DFT results

- Li2PNO2 (Cmc21): PBEsol (remark: without LO-TO splitting) highest Γ-point phonon frequency 1088 1/cm
- Al2Nb (P6/mmm): PBEsol (remark: without LO-TO splitting) highest Γ-point phonon frequency 390 1/cm
- YGa2 intermetallic (P6/mmm): PBEsol (remark: without LO-TO splitting) highest Γ-point phonon frequency 275 1/cm
- W2VN3 (Pmn21): PET-OMat-S (machine-learned potential) (remark: without LO-TO splitting) highest Γ-point phonon frequency 689 1/cm
- Ba2ZrSnO6 (P4/mmm): PBE (remark: without LO-TO splitting) highest Γ-point phonon frequency 680 1/cm
- GeSi5 (P2/m), at a pressure of 1 GPa: Tersoff (force field) (remark: without LO-TO splitting) highest Γ-point phonon frequency 537 1/cm
- FeAl2 intermetallic (I4/mmm), keeping the RuAl2 lattice: PBE (remark: without LO-TO splitting) highest Γ-point phonon frequency 412 1/cm
- vanadium sulfide VS2 (P-3m1): vdW-DF-cx (remark: without LO-TO splitting) highest Γ-point phonon frequency 438 1/cm; vs measured: highest zone-centre phonon = 390 cm⁻¹ (powder, 5 K, far-infrared absorption in a CsI pellet)
- PbGeZrTiO6 (Pmm2): PBEsol (remark: without LO-TO splitting) highest Γ-point phonon frequency 782 1/cm
- Bi2S3, sheet: PET-OMAD-S+D3(BJ) (machine-learned potential) (remark: without LO-TO splitting) highest Γ-point phonon frequency 286 1/cm
- CsKHCl (P4mm): PBEsol (remark: without LO-TO splitting) highest Γ-point phonon frequency 535 1/cm
- platinum mercury telluride Pt2HgTe3 (P-3m1): MACE-MPA-0 (machine-learned potential) (remark: without LO-TO splitting) highest Γ-point phonon frequency 179 1/cm